Computed values

Compound & Space group & System & Method & Remark & Conduction band minimum below the vacuum level [eV] & measured \\
\hline
stishovite (SiO2) & - & (110)-oriented surface, 12.0 Å film & PBE+D3 & - & 4.18 & SiO2 (amorphous): electron affinity 0.9 eV (300 K, approximate) \\
AlAs & - & thin (110)-oriented layer, about 14 Å thick, with P for the outermost As & DFT-PBEsol & - & 4.69 & - \\
rock-salt PbTe & - & (110)-oriented surface, 11.4 Å film & DFT-PBEsol & - & 4.30 & PbTe (Fm-3m): electron affinity 4.6 eV (photoemission) \\
rock-salt BaO & - & (110)-oriented surface, 9.8 Å film & DFT-PBE & - & 1.28 & BaO (Fm-3m): electron affinity 1 eV \\
InBr3 & - & 2D form & DFT-PBEsol & - & 4.23 & - \\
Zn2SeTe & P3m1 & (11-20)-oriented surface, 6.2 Å film & PW91 & - & 3.42 & - \\
ScInN2 & - & thin (11-20)-oriented layer, about 7 Å thick & DFT-HSE06 & - & 2.90 & - \\
Sn2S3Se & Cm & 2D form, 1 layer & DFT (LDA) & doubtful & 5.47 & - \\